DFT results

With MACE-MPA-0 (machine-learned potential), we obtain for VAu$_3$ (space group P4/nmm) (remark: doubtful: it relaxed to a cell whose proportions differ from the given one's by over 8%) a lowest zone-centre optic mode frequency (negative when imaginary) of 40.88 cm-1.

Calculations on B$_3$As$_2$N (space group P3m1) with HSE06 yield a calculated E$_g$ of 0.31 eV.

In the lab, unstrained LaCuO2 (R-3m) shows a volume of 18.10 Å³/atom (diffraction). Calculations on 3R-LaCuO$_2$ (+3% uniaxial deformation along [11-20]) with HSE06 yield an atomic volume of 18.3 Å³ per atom.

With r²SCAN, we obtain for Ag$_2$AsGaO$_4$ (space group P-3m1) a ρ$_{calc}$ of 6.762 g/cm³, a mean distance to the closest neighbouring atom of 2.073 Å, a lattice parameter a of 3.075 Å, a c of 12.73 Å and a ⟨d⟩ from the As site to its 6 NNs of 2.140 Å.